Calculated properties

Within MACE-MPA-0 (machine-learned potential), monoclinic Mn2Pt2Ni5 [C2/m] is found to have a Voigt–Reuss–Hill shear modulus of 70.38 GPa, a Young's modulus (Voigt–Reuss–Hill average) of 185.4 GPa, a VRH Poisson's ratio of 0.317, a longitudinal wave speed cL in a polycrystal of 4.777 km s⁻¹, an aggregate shear-wave velocity VS of 2.474 km s⁻¹ and an elastic Debye temperature θD of 353.1 K. Within PET-OMat-S (machine-learned potential), cubic TiNbCo6 [Fm-3m] is found to have a Voigt–Reuss–Hill shear modulus of 103.2 GPa, a Young's modulus (Voigt–Reuss–Hill average) of 264.1 GPa, an elastic constant C11 of 277.8 GPa, an elastic constant C12 of 161.7 GPa, an elastic constant C44 of 151.5 GPa and a VRH Poisson's ratio of 0.280. Experiment gives Sc2O3 (Ia-3) a shear modulus of 90.52 GPa (sonic resonance) and a Young's modulus of 227.6 GPa (sonic resonance). Within PBEsol, Sc2O3 [P63/mmc] is found to have a Voigt–Reuss–Hill shear modulus of 69.42 GPa, a Young's modulus (Voigt–Reuss–Hill average) of 183.8 GPa, an elastic constant C11 of 285.2 GPa, an elastic constant C12 of 179.1 GPa and an elastic constant C13 of 103.4 GPa. monoclinic Rb2KNaCu2P2 [Pm] was studied in PET-OMat-S (machine-learned potential), where its Voigt–Reuss–Hill shear modulus equals 6.31 GPa, its Young's modulus (Voigt–Reuss–Hill average) equals 17.26 GPa, its VRH Poisson's ratio equals 0.367, its longitudinal wave speed cL in a polycrystal equals 3.056 km s⁻¹, its aggregate shear-wave velocity VS equals 1.401 km s⁻¹ and its elastic Debye temperature θD equals 156.2 K. Within PET-OMat-S+D3(BJ) (machine-learned potential), rhombohedral Cd4Hg3S6Se [R3m] is found to have a Voigt–Reuss–Hill shear modulus of 15.67 GPa, a Young's modulus (Voigt–Reuss–Hill average) of 43.01 GPa, an elastic constant C11 of 83.07 GPa, an elastic constant C12 of 45.22 GPa, an elastic constant C13 of 40.29 GPa and an elastic constant C33 of 87.74 GPa. Within MACE-MPA-0 (machine-learned potential), cubic Fe2CrMn [Fm-3m] is found to have a Voigt–Reuss–Hill shear modulus of 79.13 GPa, a Young's modulus (Voigt–Reuss–Hill average) of 193.2 GPa, an elastic constant C11 of 159.3 GPa, an elastic constant C12 of 93.43 GPa, an elastic constant C44 of 140.3 GPa and a VRH Poisson's ratio of 0.221. LiCa2CuO4 [P4/mmm] was studied in PBEsol, where its Voigt–Reuss–Hill shear modulus equals 62.46 GPa, its Young's modulus (Voigt–Reuss–Hill average) equals 158.4 GPa, its elastic constant C11 equals 304.7 GPa, its elastic constant C12 equals 58.19 GPa, its elastic constant C13 equals 28.18 GPa and its elastic constant C33 equals 209.1 GPa. Within PET-OMat-S (machine-learned potential), TaNb2Ni2Al7 [Cm] is found to have a Voigt–Reuss–Hill shear modulus of 78.84 GPa, a Young's modulus (Voigt–Reuss–Hill average) of 197.8 GPa, a VRH Poisson's ratio of 0.255, a longitudinal wave speed cL in a polycrystal of 6.259 km s⁻¹, an aggregate shear-wave velocity VS of 3.592 km s⁻¹ and an elastic Debye temperature θD of 479.1 K. Within PBEsol, orthorhombic Ti2PtSiGe [Immm] is found to have a Voigt–Reuss–Hill shear modulus of 93.18 GPa, a Young's modulus (Voigt–Reuss–Hill average) of 236.8 GPa, a maximum phonon frequency at Γ (simulation cell) of 481.9 cm⁻¹, a ΔE relative to the Pmc21 configuration of -3.080 meV atom⁻¹, a VRH Poisson's ratio of 0.271 and a longitudinal wave speed cL in a polycrystal of 5.838 km s⁻¹. rhombohedral BaLi4Sb2 [R-3m] was studied in PET-MAD-S 1.6 (machine-learned potential), where its Voigt–Reuss–Hill shear modulus equals 22.89 GPa, its Young's modulus (Voigt–Reuss–Hill average) equals 54.33 GPa, its elastic constant C11 equals 68.61 GPa, its elastic constant C12 equals 11.17 GPa, its elastic constant C13 equals 9.31 GPa and its elastic constant C33 equals 63.51 GPa. tetragonal AgAu2InSn2 [P-4m2] was studied in SevenNet-0 (machine-learned potential), where its Voigt–Reuss–Hill shear modulus equals 2.57 GPa, its Young's modulus (Voigt–Reuss–Hill average) equals 7.59 GPa, its elastic constant C11 equals 65.12 GPa, its elastic constant C12 equals 53.57 GPa, its elastic constant C13 equals 54.74 GPa and its elastic constant C33 equals 65.51 GPa. Within PET-OMat-S (machine-learned potential), cubic NbRuCoGa [F-43m] (lattice fixed to that of NbRuCoAl) is found to have a Voigt–Reuss–Hill shear modulus of 61.06 GPa, a Young's modulus (Voigt–Reuss–Hill average) of 166.5 GPa, an elastic constant C11 of 243.6 GPa, an elastic constant C12 of 181.9 GPa, an elastic constant C44 of 96.25 GPa and a VRH Poisson's ratio of 0.363. Ni2CuIn4 [R-3m] was studied in MACE-MPA-0 (machine-learned potential), where its Voigt–Reuss–Hill shear modulus equals 24.10 GPa, its Young's modulus (Voigt–Reuss–Hill average) equals 64.85 GPa, its elastic constant C11 equals 96.16 GPa, its elastic constant C12 equals 57.70 GPa, its elastic constant C13 equals 53.10 GPa and its elastic constant C33 equals 108.8 GPa. rhombohedral Y5SeP4 [R-3m] was studied in PET-MAD-S 1.6 (machine-learned potential), where its Voigt–Reuss–Hill shear modulus equals 50.99 GPa, its Young's modulus (Voigt–Reuss–Hill average) equals 124.6 GPa, its elastic constant C11 equals 141.3 GPa, its elastic constant C12 equals 34.45 GPa, its elastic constant C13 equals 49.47 GPa and its elastic constant C33 equals 121.6 GPa. Within SevenNet-0 (machine-learned potential), orthorhombic Ru5Ni3 [Cmmm] is found to have a Voigt–Reuss–Hill shear modulus of 35.06 GPa, a Young's modulus (Voigt–Reuss–Hill average) of 100.5 GPa, a VRH Poisson's ratio of 0.433, a longitudinal wave speed cL in a polycrystal of 5.204 km s⁻¹, an aggregate shear-wave velocity VS of 1.784 km s⁻¹ and an elastic Debye temperature θD of 257.9 K. tetragonal TiMnIrNi [P42/mmc] (lattice fixed to that of TiMnIrRu) was studied in PET-OMat-S (machine-learned potential), where its Voigt–Reuss–Hill shear modulus equals 27.28 GPa, its Young's modulus (Voigt–Reuss–Hill average) equals 75.82 GPa, its elastic constant C11 equals 233.8 GPa, its elastic constant C12 equals 61.94 GPa, its elastic constant C13 equals 159.8 GPa and its elastic constant C33 equals 173.6 GPa.